KSn(C2O4)F (P21/c): theory against experiment

Volume: experiment: 15.36 Å³/atom (273 K, diffraction) | calculated: r2SCAN+rVV10 14.31 Å³/atom